[LDA] GaTlPAs in R3m (remark: doubtful): density of states N(E) averaged over approximately E_F ± 0.2 eV = 0.046 states/eV per atom
[r2SCAN] HfSe₂ (hafnium diselenide) in P2₁/c, +1% (100) biaxial strain (remark: without LO-TO splitting): highest-frequency Γ mode without LO–TO splitting = 241 cm-1
[MACE-MPA-0 (machine-learned potential)] ZnMgSiO₄ in I2₁2₁2₁, +0.5% [010] uniaxial strain: volume = 11.8 Å3/atom
[r2SCAN] ScTiN2 in P4/mmm, at 5 GPa: volumetric strain = -1.915 %
[PBE] wurtzite CdS in P63mc, +2.25% shear strain between [11-20] and [0001] (remark: without LO-TO splitting): highest-frequency Γ mode without LO–TO splitting = 281 cm-1; vs experiment: CdS (F-43m): highest zone-centre phonon = 246 cm⁻¹ (film, 4.1 nm, 100 K, in situ resonant Raman)
[HSE06] GaSc3O6 in R3, +1% biaxial strain in the (0001) plane: computed direct band gap = 6.148 eV
[PBE] CsCl-type TiCo (remark: doubtful; without LO-TO splitting): highest-frequency Γ mode without LO–TO splitting = 230 cm-1
[PW91] AgSnF6 in P-1: computed band gap E_g = 0.00 eV
[PET-OMAD-S+D3(BJ) (machine-learned potential)] ordered AlTe₀.₃₇₅Se₀.₃₇₅S₀.₂₅ in Pm: bulk modulus B_0 = 33 GPa
[PBEsol] Pb5Ge2Si5 in P3m1, at 8 GPa: density of states N(E) averaged over approximately E_F ± 0.4 eV = 0.353 states/eV per atom
[PBE] Cu₄AuY in F4̄3m, biaxially strained by +4.5% in the (001) plane, cell otherwise fixed: average nearest-neighbor distance ⟨d_NN⟩ = 2.700 Å, minimum first-shell distance around Y = 3.012 Å, longest center-to-vertex distance in the Y coordination polyhedron = 3.188 Å
[Stillinger-Weber (force field)] Zn6SeS2Te3 in P31m, -1.6% biaxial strain in the (0001) plane: energy relative to the unstrained structure = 8.326 meV/atom, ⟨σ_∥⟩ (tension positive) = -3.466 GPa
[PBE] TiTaV₂C₄ in P2/c: computed band gap E_g = 0.00 eV
[r²SCANh] InZnScO₄ in R3m, +1% (0001) biaxial strain: computed direct band gap = 3.180 eV
[PBEsol] LaNbO₄ (lanthanum niobate) in I4₁/a, +2% (001) biaxial strain (remark: doubtful): m_e* = 3.21 m_e
[revPBE] MoAs (molybdenum monoarsenide) in I4₁md, +1% (001) biaxial strain: volume = 16.8 Å3/atom
[PBE] Fe₃Mn in C2/m, under an applied pressure of 2 GPa (remark: doubtful): density of states N(E) averaged over approximately E_F ± 0.2 eV = 1.361 states/eV per atom, average Fermi velocity = 2.503 10⁵ m/s, degree of spin polarisation around E_F = 11.79 %, maximum atom-resolved spin moment = 1.780 μ_B
[PBE] TiSi in Cmmm, -3.6% uniaxial strain along [001], other dimensions held: lowest Γ-point phonon frequency excluding acoustic modes (imaginary reported as negative) = 152.7 cm-1
[EAM (force field)] Ta3W5 in Pmmm: lowest Γ-point phonon frequency excluding acoustic modes (imaginary reported as negative) = 75.70 cm-1
[GFN1-xTB (tight binding)] ordered In₀.₄Al₀.₆P₀.₄As₀.₆ in R3m, under an applied pressure of 8 GPa (remark: without LO-TO splitting): highest-frequency Γ mode without LO–TO splitting = 488 cm-1
[PBE] Ni₂PBr in R3m, keeping the Cu₂PBr lattice: density of states N(E) averaged over approximately E_F ± 0.2 eV = 1.160 states/eV per atom, average Fermi velocity = 2.324 10⁵ m/s, degree of spin polarisation around E_F = -38.20 %, maximum atom-resolved spin moment = 0.665 μ_B
[HSE06@PBE] Zr₂HfSiO₈ in I4̄, under an applied pressure of 20 GPa: computed band gap E_g = 6.29 eV
[PET-MAD-S 1.6 (machine-learned potential)] SnTiPbSrO₆ in Pmmm, under an applied pressure of 2.5 GPa: volume = 12.6 Å3/atom
[MACE-MPA-0 (machine-learned potential)] ordered Al₀.₅In₀.₅CuO₂ in P3̄m1: Voigt–Reuss–Hill shear modulus = 42.73 GPa, Young's modulus (Voigt–Reuss–Hill average) = 115.5 GPa, elastic modulus C11 = 172.8 GPa, elastic modulus C12 = 81.48 GPa, elastic modulus C13 = 87.89 GPa, elastic modulus C33 = 378.4 GPa